Within GGA-PBEsol, wurtzite-structure Al0.67Sc0.33N with 16.7% of its cation sites occupied by La ((0001) film at -1% biaxial strain, one quasi-random Al24Sc16La8N48 cell) (remark: not checked against measurements) is found to have an a lattice parameter of 3.385 Å and a c-axis lattice parameter of 5.193 Å.
sphalerite-type Al0.83Sc0.17N with In occupying 12.5% of the cation sublattice (stress-free, one quasi-random Al34Sc8In6N48 cell) was studied in r²SCAN (remark: not checked against measurements), where its a lattice parameter equals 4.529 Å.
Within r²SCAN, h-BN-like GaN with 50% Sc substitution on the cation sublattice, layers constrained to be planar (clamped to the wurtzite phase's (0001) plane at -1% biaxial strain, one quasi-random Ga24Sc24N48 cell) (remark: not checked against measurements) is found to have an a lattice parameter of 3.350 Å and a c-axis lattice parameter of 4.802 Å.
perovskite SrTiO3 ((111) film at +0.5% biaxial strain, space group Cc, pseudocubic axes a ≤ b ≤ c) was studied in r2SCAN+rVV10 (remark: not checked against measurements; its symmetry isn't settled), where its unit cell parameter a equals 3.904 Å, its length of lattice vector b equals 3.907 Å, its c-axis lattice constant equals 3.907 Å, its volume per formula unit equals 59.60 Å³, its average M–X–M angle between connected octahedra equals 173.3 deg and its greatest deviation of any interaxial angle from 90° equals 0.3 deg.
Within r2SCAN+rVV10, sphalerite-type AlN with Er occupying 50% of the cation sublattice (stress-free, one quasi-random Al24Er24N48 cell) (remark: not checked against measurements) is found to have an a lattice parameter of 4.770 Å.
Within GGA-PBEsol, wurtzite Al0.75Sc0.25N with O on 6.25% of the anion sites and compensating vacancies on 2.08% of the cation sites ((0001) film at +1% biaxial strain, one quasi-random Al35Sc12N45O3 cell) (remark: not checked against measurements) is found to have an a lattice parameter of 3.260 Å and a c-axis lattice parameter of 4.940 Å.
Zn/Ti co-doped zinc-blende GaN (25% Zn and 25% Ti, as fractions of cation sites) (stress-free, one quasi-random Ga24Zn12Ti12N48 cell) was studied in r2SCAN+rVV10 (remark: not checked against measurements), where its a lattice parameter equals 4.535 Å.
Within HSE, ZrO2 in the polar orthorhombic Pca2_1 structure with La replacing 6.25% and Ga replacing 6.25% of the cations, charge-balanced by vacancies on 3.12% of the O sites (stress-free, one quasi-random Zr28La2Ga2O62 cell) (remark: not checked against measurements; the polar phase is strongly distorted) is found to have an a lattice parameter of 5.286 Å, a unit-cell dimension along the b axis of 5.089 Å and a c-axis lattice parameter of 5.123 Å.
Hf0.5Zr0.5O2:(Y,H) in the polar Pca2₁ phase, 3.12% cation-site Y and 1.56% anion-site H (stress-free, one quasi-random Zr16Hf15YO63H cell) was studied in HSE (remark: not checked against measurements), where its a lattice parameter equals 5.260 Å, its unit-cell dimension along the b axis equals 5.053 Å and its c-axis lattice parameter equals 5.082 Å.
Li2IrIn [F-43m, No. 216] was studied in RPBE, where its unit-cell parameter a equals 6.3746 Å.
AlN in the sodium chloride structure with Be occupying 8.33% of the cation positions and O occupying 8.33% of the anion positions (stress-free, one quasi-random Al44Be4N44O4 cell) was studied in LDA (remark: not checked against measurements), where its a lattice parameter equals 3.995 Å.
polar orthorhombic (Pca21) HfO2 with Lu on 12.5% of the cation sites and Nb on 12.5% of the cation sites (stress-free, one quasi-random Hf24Lu4Nb4O64 cell) was studied in HSE (remark: not checked against measurements), where its a lattice parameter equals 5.258 Å, its unit-cell dimension along the b axis equals 5.040 Å and its c-axis lattice parameter equals 5.073 Å.
Ca/Si co-doped zinc-blende GaN (25% Ca and 25% Si, as fractions of cation sites) (stress-free, one quasi-random Ga24Ca12Si12N48 cell) was studied in GGA-PBEsol (remark: not checked against measurements), where its a lattice parameter equals 4.589 Å.
h-BN-like Al0.67Sc0.33N with 4.17% B substitution on the cation sublattice, layers constrained to be planar (stress-free, one quasi-random Al30Sc16B2N48 cell) was studied in r²SCAN (remark: not checked against measurements), where its a lattice parameter equals 3.405 Å and its c-axis lattice parameter equals 4.351 Å.
Si-substituted anatase TiO2 (1 Si on Ti sites per 8 formula units) ((001) film at 0% biaxial strain, space group P-42m, the ideal anatase cell's axes a ≤ b) was studied in LDA (remark: not checked against measurements), where its unit cell parameter a equals 3.701 Å, its length of lattice vector b equals 3.701 Å, its c-axis lattice constant equals 9.405 Å and its volume per formula unit equals 32.20 Å³.
wurtzite AlN co-doped with Mg (8.33% of cation sites) and Zr (8.33% of cation sites) ((0001) film at -2% biaxial strain, one quasi-random Al40Mg4Zr4N48 cell) was studied in r²SCAN (remark: not checked against measurements), where its a lattice parameter equals 3.114 Å and its c-axis lattice parameter equals 5.084 Å.
Within r2SCAN+rVV10, wurtzite-structure Al0.67Sc0.33N with 8.33% of its cation sites occupied by B ((0001) film at -3% biaxial strain, one quasi-random Al28Sc16B4N48 cell) (remark: not checked against measurements) is found to have an a lattice parameter of 3.148 Å and a c-axis lattice parameter of 5.095 Å.
Within LDA, layered hexagonal (held flat) AlN with Yb on 4.17% of the cation sites (stress-free, one quasi-random Al46Yb2N48 cell) (remark: not checked against measurements) is found to have an a lattice parameter of 3.302 Å and a c-axis lattice parameter of 4.143 Å.
B2 LuRh was studied in GGA-PBEsol, where its unit-cell parameter a equals 3.309 Å. In experiments on it, a = 3.334 Å (CsCl type, 298 K).
Within r2SCAN+rVV10, layered hexagonal (held flat) GaN with As on 8.33% of the anion sites (stress-free, Ga48N44As4 cell) (remark: not checked against measurements) is found to have an a lattice parameter of 3.345 Å and a c-axis lattice parameter of 5.000 Å.
h-BN-like AlN with 8.33% B substitution on the cation sublattice, layers constrained to be planar (clamped to the wurtzite phase's (0001) plane at 0% biaxial strain, one quasi-random Al44B4N48 cell) was studied in LDA (remark: not checked against measurements), where its a lattice parameter equals 3.046 Å and its c-axis lattice parameter equals 4.505 Å.
Within LDA, an anatase TiO2 supercell of 12 formula units containing 4 Ta substituted for Ti and 1 Ti vacancy (lowest arrangement found, stress-free, space group P1, the ideal anatase cell's axes a ≤ b) (remark: not checked against measurements) is found to have a unit cell parameter a of 3.805 Å, a length of lattice vector b of 3.828 Å, a c-axis lattice constant of 9.444 Å, a volume per formula unit of 34.39 Å³ and a greatest deviation of any interaxial angle from 90° of 0.2 deg.
wurtzite AlN co-doped with Zn (16.7% of cation sites) and Hf (16.7% of cation sites) ((0001) film at -1% biaxial strain, one quasi-random Al32Zn8Hf8N48 cell) was studied in GGA-PBEsol (remark: not checked against measurements), where its a lattice parameter equals 3.187 Å and its c-axis lattice parameter equals 5.103 Å.
Zn/Ta co-doped zinc-blende GaN (16.7% Zn and 8.33% Ta, as fractions of cation sites) (stress-free, one quasi-random Ga36Zn8Ta4N48 cell) was studied in r2SCAN+rVV10 (remark: not checked against measurements), where its a lattice parameter equals 4.538 Å.
Within RPBE, ruthenium metal (Ru) [P63/mmc, No. 194] (under a constant hydrostatic tension of 2 GPa) is found to have a unit-cell parameter a of 2.742 Å and a c-axis lattice parameter of 4.320 Å.
wurtzite Al0.67Sc0.33N with La on 8.33% of the cation sites ((0001) film at -2% biaxial strain, one quasi-random Al28Sc16La4N48 cell) was studied in r2SCAN+rVV10 (remark: not checked against measurements), where its a lattice parameter equals 3.263 Å and its c-axis lattice parameter equals 5.209 Å.
Within r²SCAN, polar orthorhombic (Pca21) HfO2 with Y on 6.25% of the cation sites and Ta on 6.25% of the cation sites ((001) film at -2% biaxial strain, one quasi-random Hf28Y2Ta2O64 cell) (remark: not checked against measurements) is found to have an a lattice parameter of 5.150 Å, a unit-cell dimension along the b axis of 4.941 Å and a c-axis lattice parameter of 5.138 Å.
Within r²SCAN, Cu2HfIn [Fm-3m] is found to have a unit-cell parameter a of 6.350 Å. When it is measured, a = 6.351 Å (single crystal, single-crystal X-ray diffraction).
Within LDA, Ca/Hf co-doped zinc-blende AlN (4.17% Ca and 4.17% Hf, as fractions of cation sites) (stress-free, one quasi-random Al44Ca2Hf2N48 cell) (remark: not checked against measurements) is found to have an a lattice parameter of 4.398 Å.
Within GGA-PBEsol, rutile TiO2 ((100) film at +0.5% biaxial strain, space group C2, the ideal rutile cell's axes) (remark: not checked against measurements; its symmetry isn't settled) is found to have a unit cell parameter a of 4.566 Å, a length of lattice vector b of 4.616 Å, a c-axis lattice constant of 2.954 Å and a volume per formula unit of 31.13 Å³.
Within r2SCAN+rVV10, the RP-type layered perovskite Ca3Sn2O7 (stress-free, space group Cmc21, the ideal Ruddlesden-Popper cell's axes a ≤ b) is found to have a unit cell parameter a of 3.978 Å, a length of lattice vector b of 3.978 Å, a c-axis lattice constant of 19.611 Å and a volume per formula unit of 155.08 Å³.
B1-phase AlN with Sc occupying 27.1% of cation sites (stress-free, one quasi-random Al35Sc13N48 cell) was studied in r2SCAN+rVV10, where its a lattice parameter equals 4.180 Å.